4H-CdI2 (P63mc): calculated and measured properties

### Lattice constant c
| source | value | notes |
|---|---|---|
| measured | 13.67 Å | Cd(OH)Cl type (C27) |
| measured | 13.7 Å | C27 |
| measured | 13.72 Å | - |
| PBE+D3(BJ) | 13.62 Å | calculated |
| rVV10 | 13.62 Å | calculated |
| r²SCAN+D3(BJ) | 13.81 Å | calculated |

### Band gap
| source | value | notes |
|---|---|---|
| measured | 3.47 eV | an indirect gap, at an unstated temperature, from the absorption edge |
| r²SCAN+rVV10 | 2.62 eV | calculated |
| GW (G0W0 from PBEsol) | 3.28 eV | calculated |
| PBE+D3+SOC | 1.94 eV | calculated |
| r2SCAN meta-GGA | 2.60 eV | calculated |
| rVV10 | 1.95 eV | calculated |
| HSE06 hybrid DFT | 3.12 eV | calculated |
| PBE+D3 | 2.25 eV | calculated |
| PBE+D3(BJ) | 2.16 eV | calculated |
| PBEsol+D3 | 2.15 eV | calculated |
| LDA (VWN) | 1.97 eV | calculated |
| r²SCAN+D3(BJ) | 2.65 eV | calculated |
| DFT-LDA | 2.00 eV | calculated |
| DFT (PBEsol) | 2.04 eV | calculated |
| r²SCAN+D4 | 2.65 eV | calculated |

### Density
| source | value | notes |
|---|---|---|
| measured | 5.67 g/cm³ | - |
| PBE+D3(BJ) | 5.723 g/cm³ | calculated |
| HSEsol | 5.58 g/cm³ | calculated |
| optB86b-vdW | 5.66 g/cm³ | calculated |
| r²SCAN+D4 | 5.53 g/cm³ | calculated |
| HSE06+D3 | 5.93 g/cm³ | calculated |
| rVV10 | 5.547 g/cm³ | calculated |
| r²SCAN+D3(BJ) | 5.609 g/cm³ | calculated |
| r²SCAN+rVV10 | 5.65 g/cm³ | calculated |